When Mo is calculated with LAK, the volume is 16 Å³ per atom. In experiments on it, the volume is 15.57 Å³/atom (diffraction).
We ran PBEsol on ytterbium arsenide (YbAs) (#225) and found that its volume is 23 Å³ per atom. In the lab, YbAs (Fm-3m) shows a volume of 23.12 Å³/atom (diffraction).
We ran rVV10 on MnGa4 (Im-3m) and found that its volume is 18 Å³ per atom.
We ran revPBE on ilmenite NaBiO3 (#148) and found that its volume is 16 Å³ per atom. As measured, NaBiO3 (R-3) has a volume of 14.30 Å³/atom (diffraction).
We ran BEEF-vdW on β-Ge3N4 (#176) and found that its volume is 13 Å³ per atom.
When σ-Ta2Al is calculated with r2SCANh, the volume is 17 Å³ per atom.
When C15 LaRh2 is calculated with AM05, the volume is 18 Å³ per atom. In the lab, it shows a volume of 18.63 Å³/atom (diffraction).
When Pb5S2I6 (#12) is calculated with revPBE (remark: it relaxed far from the starting structure), the volume is 45 Å³ per atom. Experimentally, it has a volume of 35.26 Å³/atom (diffraction).
We ran r2SCAN on orthorhombic V2O5 (#59) and found that its volume is 13 Å³ per atom. Experiment gives V2O5 (Pmmn) a volume of 12.91 Å³/atom (diffraction).
We ran rev-vdW-DF2 on Mg2Cu intermetallic (#70) and found that its volume is 18 Å³ per atom. In experiments on it, the volume is 18.22 Å³/atom (diffraction).
When Mg2Si (Fm-3m) is calculated with optB88-vdW, the volume is 21 Å³ per atom. Experimentally, it has a volume of 21.22 Å³/atom (diffraction).
We ran HSE06 on fluorite-type TbO2 (4f states included as valence states) and found that its volume is 12 Å³ per atom. As measured, it has a volume of 11.81 Å³/atom (diffraction).